Ca$_{2}$FeSbO$_{6}$ (P2$_{1}$/m), +4.5% biaxial strain in (100), no Poisson relaxation / DFT-PBE (remark: not the ground state) / net magnetization: 0.50 μB per atom
CdCoF4 (Cmmm), spins alternating (010) planes / PBEsol+U / net magnetization: 0.00 μB per atom
Co3Au (Pm-3m), +4.5% uniaxial strain along [111] / vdW-DF-C09 / net magnetization: 1.27 μB per atom
beta-CrPO$_{4}$ / DFT-r2SCAN (remark: not the ground state) / net magnetization: 0.50 μB per atom
Nb$_{2}$MoVO$_{8}$ (Pm), -2% [100] uniaxial strain / DFT-PBEsol / net magnetization: 0.14 μB per atom
BaMn$_{2}$Sb$_{2}$ (I4/mmm), +2.4% [110] uniaxial strain / DFT-PBEsol (remark: not the ground state) / net magnetization: 1.43 μB per atom
MnS (R-3m), +2.4% biaxial strain in the (0001) plane / DFT-PBEsol / net magnetization: 0.00 μB per atom
CaFe$_{2}$ZrO$_{6}$ (R32) / DFT-PBEsol / net magnetization: 0.57 μB per atom
VHI (P63/mmc), at 4 GPa / DFT-PBE / net magnetization: 1.00 μB per atom
Ti2Ag (P63/mmc) / DFT (LDA) / net magnetization: 0.00 μB per atom
Na$_{3}$Mn$_{2}$SbO$_{6}$ (C2/m) / PBE+U / net magnetization: 0.00 μB per atom
MnFeAl$_{2}$ (P4/mmm), -1.5% [100] uniaxial strain / DFT-PBEsol / net magnetization: 0.62 μB per atom [experiment: unstrained MnFeAl2 (alloy, Pm-3m): saturation moment per atom 0.4725 μB (5 K, vibrating sample magnetometry)]
Ni$_{2}$WO$_{6}$ (P4$_{2}$/mnm) / PBE+U / net magnetization: 0.22 μB per atom
Fe3In (Pm-3m) / DFT-PBEsol / net magnetization: 1.75 μB per atom
MnCoNi$_{2}$ (Pmmm), -4.5% [001] uniaxial strain / WC / net magnetization: 0.00 μB per atom
Cs2NaFeF6 (Fm-3m) / mBJ / net magnetization: 0.50 μB per atom
MnFeNi$_{2}$ (Pmmm), +2% biaxial strain in (100), no Poisson relaxation / RPBE / net magnetization: 1.91 μB per atom
MnFeCo$_{3}$Ni$_{3}$ (R$\bar{3}$m), +1.6% biaxial strain in (0001), no Poisson relaxation / DFT-PBE / net magnetization: 1.46 μB per atom
ReMoS$_{2}$Se$_{2}$ (P$\bar{6}$m2) / PBE+D3(BJ) / net magnetization: 0.08 μB per atom
YMoSe3 (P3m1), +3.6% biaxial strain in the (0001) plane / PBE+D3(BJ) / net magnetization: 0.40 μB per atom
FeSi (Fm$\bar{3}$m) / DFT-PBEsol (remark: not the ground state) / net magnetization: 0.56 μB per atom [experiment: FeSi (phase not stated): saturation moment per atom 0.1 μB (5 K, disordered alloy, per Fe atom, magnetisation measurements)]
NaFeF$_{3}$ (Cmcm), opposite spins on successive (010) layers / PBE0 / net magnetization: 0.00 μB per atom
NiO$_{8}$ICl (R3) / rVV10 / net magnetization: 0.18 μB per atom
bcc Fe / BLYP / net magnetization: 2.35 μB per atom [experiment: saturation moment per atom 2.22 μB (from saturation magnetisation)]